Simulation summary

orthorhombic Sn3ZnO4 (#25); PBE+D3(BJ) (remark: without LO-TO splitting); top optical phonon 536 cm-1
Au4Ag5In3 (P3m1); PET-OMat-S (machine-learned potential) (remark: without LO-TO splitting); top optical phonon 135 cm-1
orthorhombic ZrGeO4 (#18); rigid-ion Morse (force field) (remark: without LO-TO splitting); top optical phonon 922 cm-1; vs measured: ZrGeO4 (I41/a): highest zone-centre phonon 802 cm⁻¹ (powder, Raman spectroscopy)
wurtzite InN (P63mc), +1% biaxial strain in the (11-20) plane; r2SCAN (remark: without LO-TO splitting); top optical phonon 564 cm-1; vs measured: InN (F-43m): highest zone-centre phonon 457 cm⁻¹ (film, Raman scattering)
PtGe (F-43m); PBEsol (remark: without LO-TO splitting); top optical phonon 235 cm-1
zinc-blende MgS, uniaxial strain ε = -0.75% along [111]; PBE+D3(BJ) (remark: without LO-TO splitting); top optical phonon 345 cm-1; vs measured: unstrained MgS (Fm-3m): highest zone-centre phonon 240 cm⁻¹ (infrared spectroscopy)
B2 YZn (Pm-3m); optB88-vdW (remark: without LO-TO splitting); top optical phonon 137 cm-1
cubic BaCaZrTiO6 (#216); rigid-ion Morse (force field) (remark: without LO-TO splitting); top optical phonon 919 cm-1
Ca2TiSiO6 (P4/mmm); MACE-MPA-0 (machine-learned potential) (remark: without LO-TO splitting); top optical phonon 824 cm-1
In2Ga2SSe3 (P3m1); PBE+D3(BJ) (remark: without LO-TO splitting); top optical phonon 287 cm-1
monoclinic Ta5VC2N4 (#8); PET-OMat-S (machine-learned potential) (remark: without LO-TO splitting); top optical phonon 749 cm-1
monoclinic Sc4YN5 (#12); PET-MAD-S 1.6 (machine-learned potential) (remark: without LO-TO splitting); top optical phonon 618 cm-1
orthorhombic CrBiO4 (#63); SevenNet-0 (machine-learned potential) (remark: without LO-TO splitting); top optical phonon 488 cm-1
tetragonal ThRu2Ge2 (#139); PBEsol (remark: without LO-TO splitting); top optical phonon 290 cm-1
tetragonal Ba2VSbO6 (#123); MACE-MPA-0 (machine-learned potential) (remark: without LO-TO splitting); top optical phonon 536 cm-1
tetragonal Mn2NiCd (#123); PET-OMat-S (machine-learned potential) (remark: without LO-TO splitting); top optical phonon 213 cm-1
NbFe3 (Fm-3m), on the lattice of NbW3; r2SCAN (remark: without LO-TO splitting); top optical phonon 179 cm-1
tetragonal Ba3Zr2Te7 (#139); MACE-MPA-0 (machine-learned potential) (remark: without LO-TO splitting); top optical phonon 177 cm-1
rhombohedral BaSc2TiO6 (#155); MACE-MPA-0 (machine-learned potential) (remark: without LO-TO splitting); top optical phonon 731 cm-1
tetragonal Hg3S2Se (#119); LDA (remark: without LO-TO splitting); top optical phonon 267 cm-1
rhombohedral ordered Mg0.5Cd0.5S (#160), -1% (0001) biaxial strain; PBEsol (remark: without LO-TO splitting); top optical phonon 339 cm-1
cubic ordered Si0.125Ge0.875 (#215), +2% (110) biaxial strain; Tersoff (force field) (remark: without LO-TO splitting); top optical phonon 403 cm-1
rhombohedral InGaO3 (#161), -1.5% (0001) biaxial strain; PBEsol (remark: without LO-TO splitting); top optical phonon 651 cm-1
CoTe2, 2D form; PBEsol (remark: without LO-TO splitting); top optical phonon 209 cm-1
orthorhombic Pt5PdGe2Si (#38); MACE-MPA-0 (machine-learned potential) (remark: without LO-TO splitting); top optical phonon 307 cm-1
epsilon-TiH2 (I4/mmm), -1.6% biaxial strain in the (001) plane; PBEsol (remark: without LO-TO splitting); top optical phonon 1347 cm-1
rhombohedral Si3C (#160), uniaxial strain ε = -1% along [0001]; Tersoff (force field) (remark: without LO-TO splitting); top optical phonon 887 cm-1
MgNi2O3 (P-3m1); rigid-ion Morse (force field) (remark: without LO-TO splitting); top optical phonon 714 cm-1
rhombohedral TaV2MoO6 (#146); CHGNet 0.3.0 (machine-learned potential) (remark: doubtful: it relaxed to a cell whose proportions differ from the given one's by over 8%; without LO-TO splitting); top optical phonon 523 cm-1
CoCu2 (I4/mmm); PBEsol (remark: without LO-TO splitting); top optical phonon 254 cm-1
trigonal ordered CdS0.75Se0.25 (#156); PBEsol (remark: without LO-TO splitting); top optical phonon 292 cm-1
rhombohedral BaMgTi2O6 (#160); PBEsol (remark: without LO-TO splitting); top optical phonon 823 cm-1